1. Cd6S5Te [P31m, no. 157]: DFT (PBEsol) lowest optical phonon at the zone centre (negative if imaginary) 37.75 cm⁻¹
2. Fe3GaMg2 [R-3m, no. 166]: HSE06 hybrid DFT magnetic moment 1.5 μB per atom
3. Nb2Pt2S6SeTe [Cm, no. 8]: HSE06 hybrid DFT (remark: doubtful: it includes the strain energy of another functional's geometry) formation energy -0.6 eV per atom
4. brownmillerite Sr2In2O5 [Ima2], +0.8% biaxial strain in the (100) plane: SevenNet-l3i5 (machine-learned potential) volume 16 Å³ per atom; vs measured: unstrained Sr2In2O5 (Ima2): volume = 15.46 Å³/atom (diffraction)